First-principles data

In experiments on O2Zr (Pbca), the bulk modulus is 220 GPa (high-pressure orthorhombic-I, powder, isothermal, zero-pressure value from 10-25 GPa data, derivative assumed 5, static compression).
Q: What does r²SCAN give for orthorhombic-I O₂Zr?
A: The bulk modulus is 209 GPa.

Q: What does r²SCAN give for Ag2SiO3 (space group P21/c)?
A: The bulk modulus is 63 GPa.

Q: What does r²SCAN give for GeLi₂S₄Zn (space group I4̄)?
A: The bulk modulus is 46 GPa.

Task: estimate the r²SCAN result for HoTaC2 (space group R-3m).
Answer: bulk modulus 227 GPa

Task: estimate the PBEsol result for LiMgPSZn (space group P3m1).
Answer: bulk modulus 68 GPa

Task: estimate the r²SCAN result for Dy₂Ge₂Mg (space group P4/mbm).
Answer: bulk modulus 80 GPa

Q: What does r²SCAN give for FMg₃N₃Nb (space group Pmmm)?
A: The bulk modulus is 171 GPa.

Q: What does r²SCAN+rVV10 give for Au₃SbSn₂ (space group P6₃/mmc)?
A: The bulk modulus is 94 GPa.

Q: What does r²SCAN give for AsCuMg (space group P4/nmm)?
A: The bulk modulus is 87 GPa.

Q: What does r²SCAN give for GeO₆Zr₂ (space group Pbcn)?
A: The bulk modulus is 193 GPa.

Task: estimate the r²SCAN+rVV10 result for BiPo₂Tl (space group R3̄m).
Answer: bulk modulus 34 GPa

Task: estimate the r²SCAN result for TiTaCN (space group P4/mmm).
Answer: bulk modulus 317 GPa

Task: estimate the r²SCAN result for Ir₂LiSi₂Sn (space group P6₃/mmc).
Answer: bulk modulus 164 GPa

Task: estimate the r²SCAN+D4 result for AlSiTa (space group Cmcm).
Answer: bulk modulus 169 GPa

Experimentally, Mo2B (I4/mcm) has a bulk modulus of 310 GPa (powder, XRD in a diamond anvil cell to 40 GPa).
Q: What does r²SCAN give for tetragonal Mo2B (space group I4/mcm)?
A: The bulk modulus is 305 GPa.

Q: What does r²SCAN+U give for Mn2RhO6 (space group P42/mnm)?
A: The bulk modulus is 252 GPa.